crystal  symmetry  system  functional  remark  result  experimental value
Au₂PdSn  I4̄m2  -  r²SCAN  -  E_form -0.17 eV/atom  -
Mn₃Pt₂  P4/mmm  under uniaxial strain of -2% in the [100] direction  GGA-PBEsol  not the ground state; doubtful  volume per atom 13.5 Å³/atom  -
W₃SSe₅  P3m1  at the lattice parameters of Zr₃SSe₅  EV93  -  calculated energy band gap 0.00 eV  -
Ag₄Al  Immm  external pressure of 10 GPa  r²SCAN  -  longest Al–neighbour distance in the first coordination sphere 2.851 Å; volume change -7.322 %  -
Mn₂Al₂Ge  P3̄m1  -  HSE  -  density of states within about 0.2 eV of the Fermi energy 0.360 states/eV per atom; near-E_F spin polarization -17.23 %; maximum atom-resolved spin moment 3.946 μB  -
AgAlSnTe₄  I4̄  -  r²SCAN  -  hole effective mass m_h* harmonically averaged over directions 0.270 m_e  -
rock-salt GaN  Fm-3m  +2% uniaxial strain along [001], other dimensions held  HSE  -  calculated E_g (direct) 3.704 eV  unstrained GaN (wurtzite, P63mc): band gap = 3.4 eV (optical)
Ga₆P₃AsSb₂  P3m1  -  GAM  -  E_form -0.21 eV/atom  -